Q: What does PET-OMat-S+D3(BJ) (machine-learned potential) give for Mo1 S1 Te1 (R3m, no. 160)?
A: The volume per atom is 20.3 A^3/atom.

Task: estimate the PBE result for Hf1 Si2 Ti1(010) surface (Pmc2₁, no. 26) (5.1 Å thick film).
Answer: γ_surf 2.32 J/m²

Q: What does PET-OMat-S (machine-learned potential) give for WZ indium monoarsenide(10-10) surface (11.1 Å thick film)?
A: The γ_surf is 0.39 J/m².
When InAs (F-43m) is measured, the surface energy is 0.43 J/m² (single crystal, (110) face, indentation).

Task: estimate the PBE+D3(BJ) result for neutral Vac_{Pb} in a sheet of O4 Pb1 Sn3 (calculated in a cell of 32 atoms) (remark: doubtful).
Answer: conduction band minimum below the vacuum level 4.31 eV

Task: estimate the PBE result for neutral Vac_{O} (site 4 of 6) in Al1 Ga3 O6 (Cm, no. 8) (calculated in a cell of 30 atoms).
Answer: calculated largest energy gap near the Fermi level 1.722 eV and calculated E_LUMO − E_HOMO 1.722 eV
Experiment gives Al0.5Ga1.5O3 (alloy, monoclinic beta, C2/m) a band gap of 5.15 eV (film, XPS energy loss onset).

Task: estimate the HSEsol result for F1 Mg1 N1 Zn1 (P-6m2, no. 187).
Answer: calculated band gap 1.00 eV

Task: estimate the PBEsol result for a (110)-cut slab of HgTe (mercury(II) telluride) (≈12 Å thick, Te → Se substitution at the outermost Te sites).
Answer: ionisation energy 5.08 eV

Q: What does r2SCAN give for neutral Vac_{O} (site 2 of 2) in Ba1 Cu2 O5 Y1 (P4/mmm, no. 123) (36-atom supercell, referenced to the pure elements) (remark: doubtful: it includes the strain energy of another functional's geometry)?
A: The formation enthalpy is 0.86 eV.

Q: What does WC give for Zn_{Li} in Bi1 Cl6 Li1 (R-3, no. 148) (on 1 of 4 sublattice sites) (remark: doubtful: it includes the strain energy of another functional's geometry)?
A: The substitution energy is 0.51 eV.

Task: estimate the PBE result for Al2 As1 Bi1(11-20) surface (P3m1, no. 156) (10.7 Å thick film).
Answer: ionisation energy 4.56 eV

Q: What does PBE+D3(BJ) give for Sb_{Se} in Mo1 S3 Se1 V1 (P3m1, no. 156) (on 1 of 4 sublattice sites) (remark: doubtful)?
A: The M_tot per cell is 2.098 μ_B.

Q: What does PET-OMAD-S+D3(BJ) (machine-learned potential) give for Ga1 In1 S2 (R3m, no. 160)?
A: The incompressibility is 39 GPa.

Task: estimate the r2SCAN result for a 2D sheet of Bi1 Ge1 In1 Te4 (R3m, no. 160) (1L nanosheet) (remark: doubtful).
Answer: ionisation energy 5.17 eV

Q: What does PBE give for Mo substituting for Nb in KNbF6 (P42/mcm) (1 in 4)?
A: The unit-cell parameter a is 5.347 Å, the lattice constant c is 9.964 Å, the average distance from the impurity site to the 6 nearest atoms is 1.907 Å and the relative change in mean atomic volume is -0.240 %.

Task: estimate the r2SCAN result for beta-disodium disulfide(11-20) surface (4.5 Å thick film).
Answer: calculated band gap 2.20 eV

Q: What does vdW-DF-C09 give for neutral Vac_{Cu} in Cu1 Ir1 (P-6m2, no. 187) (calculated in a cell of 36 atoms)?
A: The DOS within ~0.4 eV of E_F is 1.109 states/eV per atom.